Computed values

Compound, Space group, experimental value, Method, Shear elastic modulus [GPa], Elastic modulus [GPa]
CrIr3, I4/mmm, -, r²SCAN, 207, 507
Rh2Ir3, I4/mmm, -, r²SCAN, 206, 514
SnGe9, I-4, -, r2SCAN+rVV10, 51, 122
Ti2SiTe6, P-31m, -, r2SCAN+rVV10, 15, 39
tetragonal La5Ba2As3S4, "I4/mmm, no. 139", -, r²SCAN, 37, 93
tetragonal cesium gallium telluride CsGaTe2, "I4/mcm, no. 140", -, r²SCAN, 10, 26
cubic lithium nickel germanide Li2NiGe, "F-43m, no. 216", -, r²SCAN, 52, 128
BaGa4Se7, Pmn21, "BaGa4Se7 (Pc): Young's modulus 57.6 GPa (single crystal, 289.85 K, nanoindentation)", r2SCAN+rVV10, 18, 47
tetragonal rubidium silver hafnium telluride Rb2Ag2HfTe4, "P42/mcm, no. 132", -, r²SCAN, 9, 24
BaTi10Ga26O5, I4/mmm, -, r²SCAN, 83, 203
triclinic Bi17GdTe17Se18S, "P1, no. 1", -, r2SCAN+rVV10, 12, 31
cubic MgTaCoZn intermetallic, "F-43m, no. 216", -, r²SCAN, 61, 162
trigonal CoPd intermetallic, "P-3m1, no. 164", -, r²SCAN, 74, 196
trigonal La6SiTe5, "P-3m1, no. 164", -, r2SCAN+D4, 28, 73
hexagonal InOF (indium oxyfluoride), "P63mc, no. 186", -, r2SCAN+rVV10, 33, 91
monoclinic Na2Sr4O10, "C2/c, no. 15", -, r²SCAN, 24, 64
β-AlCuAu2, -, -, r²SCAN, 30, 84
trigonal iridium palladium bismuth antimonide IrPd7Bi2Sb6, "P-3m1, no. 164", -, r²SCAN, 31, 85
CaCdFeGaO5, P212121, -, r2SCAN+U, 60, 159
Ba2PdH4, Pnma, -, r2SCAN+rVV10, 16, 41
rhombohedral Zn4CuLaSr3Na2Si5, "R3m, no. 160", -, r2SCAN+rVV10, 37, 88
hexagonal zinc titanium oxide Zn2Ti3O8, "P63mc, no. 186", -, r²SCAN, 56, 151
triclinic K12As4O17, "P1, no. 1", -, r2SCAN+rVV10, 15, 39
orthorhombic scandium osmium silicide Sc2OsSi2, "Pbam, no. 55", -, r²SCAN, 93, 230
Ba5AgSi2O, I4/mcm, -, r2SCAN+rVV10, 11, 30
orthorhombic calcium magnesium manganese oxide Ca3Mg21Mn4O32, "Cmmm, no. 65", -, r2SCAN+U, 104, 251
Ag7(SeO3)4, P1, -, r²SCAN, 10, 29
AcPdTl, Pnma, -, r²SCAN, 19, 53
Ta3W2Ni4, I4/mmm, -, r²SCAN, 105, 276
rhombohedral lanthanum gallium telluride La2Ga2Te, "R-3m, no. 166", -, r2SCAN+rVV10, 45, 110
hexagonal zirconium lead oxide Zr4PbO2, "P63/mmc, no. 194", -, r²SCAN, 74, 190
hexagonal PtGe (platinum monogermanide), "P63/mmc, no. 194", -, r²SCAN, 49, 135